First-principles data

According to DFT (r2SCAN), an O_F center (site 1 of 3) in ZnVF5 [C2/c, monoclinic] (10% O) has a total magnetization of the cell of 3 Bohr magnetons and a maximum atom-resolved spin moment of 1.463 Bohr magnetons.
At the DFT (PBEsol) level, Ti12Zn2AlGa [Fm-3] shows a ΔE_f of -0.2 eV atom⁻¹.
At the DFT (r2SCAN) level, Hf2NiCu3Ga2 [P3m1] shows a unit-cell parameter a of 4.132 angstrom, a c of 7.934 angstrom, a calculated density of 10.56 g/cm^3, a nearest-neighbor distance averaged over all atoms of 2.518 angstrom and a minimum atomic pair distance r_min of 2.451 angstrom.
According to PET-OMat-S+D3(BJ) (machine-learned potential), Ca2Bi2Te3SeBr2 [Cm, monoclinic] has a mean atomic volume of 34 Å3/atom.
At the r²SCAN+D3(BJ) level, tantalum diselenide [Cmce, orthorhombic] shows a near-Fermi-level density of states (DOS, window half-width ≈ 0.4 eV) of 0.635 states/eV per atom.
According to hybrid DFT (HSE06), an Ir_Ge center in trigonal GST-147 (1 in 4) (remark: doubtful: it includes the strain energy of another functional's geometry) has a substitution energy E_sub of 0.5 eV.
According to HSE03, the (11-20) facet of ordered PbS0.25Se0.5Te0.25 [R3m, rhombohedral] (6.5 Å film) has an ionization potential of 4.8 eV.
According to hybrid DFT (HSE06), SnHg3S4 [I-42m, tetragonal] has a ΔE_f of -0.2 eV atom⁻¹.
At the PET-MAD-S 1.6 (machine-learned potential) level, a neutral Nb_i center in Hf2Zr2NbS10 [P-3m1, trigonal] (45-atom cell, from the pure elements) (remark: doubtful: it includes the strain energy of another functional's geometry) shows an E_form of -0.3 eV.
According to BEEF-vdW, the (101) facet of Ti4NiBi2 [I4/mcm, tetragonal] (10.8 Å film) (remark: doubtful: it includes the strain energy of another functional's geometry) has a surface energy γ of 1.4 J/m².
According to DFT (r2SCAN), the (11-20) facet of Sr2AsCl [R-3m, rhombohedral] (4.5 Å film) has a surface energy γ of 0.6 J/m².
At the MS1 level, the (010) facet of ordered Mg0.2Cd0.2Hg0.6Te [Imm2, orthorhombic] (9.2 Å film) (remark: doubtful: it includes the strain energy of another functional's geometry) shows a surface energy γ of 0.2 J/m².
According to DFT (PBEsol), ordered Hf1.5Zr6.5WP9 [C2, monoclinic] (close pair) has a near-Fermi-level density of states (DOS, window half-width ≈ 0.4 eV) of 0.502 states/eV per atom.
According to DFT (PBEsol), NiAg2CuIr3 [Cm] has a near-Fermi-level density of states (DOS, window half-width ≈ 0.4 eV) of 1.066 states/eV per atom and an E_mix (ref. NiAg2Cu4 and NiAg2Ir4, both Cm) of 37.66 meV/atom.
At the hybrid DFT (HSE06) level, an Ag_In center (14-fold site) in SrSc2In3 [P4/mmm, tetragonal] (1 in 12) shows a near-Fermi-level density of states (DOS, window half-width ≈ 0.4 eV) of 0.495 states/eV per atom.
At the DFT (r2SCAN) level, a N_O center (next to 1 Zr) in SrLa2ZrO6 [R3, rhombohedral] (4.17% N) shows a total magnetization of the cell of 1 Bohr magnetons and a maximum atom-resolved spin moment of 0.717 Bohr magnetons.
At the r²SCAN+D3(BJ) level, AcCuTeO6 [P312, trigonal] (remark: doubtful: it includes the strain energy of another functional's geometry) shows a ΔE_f of -1.9 eV atom⁻¹.
At the HISS level, the (100) facet of TiCo [Pnma, orthorhombic] (10.4 Å film) shows a near-Fermi-level density of states (DOS, window half-width ≈ 0.2 eV) of 0.445 states/eV per atom.
At the hybrid DFT (HSE06) level, P substituting for As in Ca2Rh2As [P-1] (1 in 6) shows a near-Fermi-level density of states (DOS, window half-width ≈ 0.4 eV) of 0.198 states/eV per atom.
At the DFT (PBEsol) level, a neutral Al_Y center in LaYZnAl [F-43m, cubic] (32-atom cell, from the pure elements) shows an E_form of 0.7 eV.
At the DFT (PBEsol) level, a Ga_Al center (site 2 of 2) in BaAl4O7 [Pmn2_1, orthorhombic] (6.25% Ga) shows a median energy of optical excitations of 10.62 eV.
At the MACE-MPA-0 (machine-learned potential) level, Y3LuSc4In2N10 [C2, monoclinic] shows an incompressibility of 178 GPa.
According to DFT (r2SCAN), the (11-20) facet of TiNb3CN3 [R3m, rhombohedral] (6.2 Å film) has a workfunction of 3.5 eV.
According to hybrid DFT (HSE06), a neutral As interstitial in CaNi2SiAs [I4mm] (25-atom cell, from the pure elements) (remark: doubtful: it includes the strain energy of another functional's geometry) has an E_form of 2.9 eV.
At the optB88-vdW level, a neutral V_Ge center (site 2 of 2) in Si2CGe [Cmm2, orthorhombic] (32-atom cell) shows a near-Fermi-level density of states (DOS, window half-width ≈ 0.4 eV) of 0.144 states/eV per atom.
At the hybrid DFT (HSE06) level, the (100) facet of Ni4ZnO5 [C2/m, monoclinic] (4.3 Å film) (remark: not the ground state; doubtful) shows a calculated E_g of 1.4 eV.
According to DFT (r2SCAN), V2CoNi2Si4 [I4mm, tetragonal] has a ΔE_f of -0.2 eV atom⁻¹.
At the PBEsol+D3(BJ) level, silicon phosphide [R3m, rhombohedral] (remark: doubtful: it relaxed to a cell whose proportions differ from the given one's by over 8%) shows a calculated E_g of 0.0 eV. In the lab, SiP (Cmc21) shows a band gap of 1.71 eV.
At the DFT (r2SCAN) level, a Br_Se center (next to 2 Hf and 1 Te) in a sheet of HfTeSe4 (1 in 24) (remark: doubtful) shows a workfunction of 4.5 eV.
At the hybrid DFT (HSE06) level, the (100) facet of AcZn2VN4 [I-42m, tetragonal] (8.0 Å film) shows a calculated E_g of 1.4 eV.
At the hybrid DFT (HSE06) level, the (010) facet of CdHg2S3 [Cc, monoclinic] (12.4 Å film) shows a nearest-neighbor distance averaged over all atoms of 2.498 angstrom, an extent of the slab's atomic coordinates along the surface normal of 10.79 angstrom and a minimum atomic pair distance r_min of 2.468 angstrom.
At the DFT (r2SCAN) level, Ru substituting for Ir in TiIr2Al8 [Immm] (1 in 6) shows a near-Fermi-level density of states (DOS, window half-width ≈ 0.4 eV) of 0.345 states/eV per atom.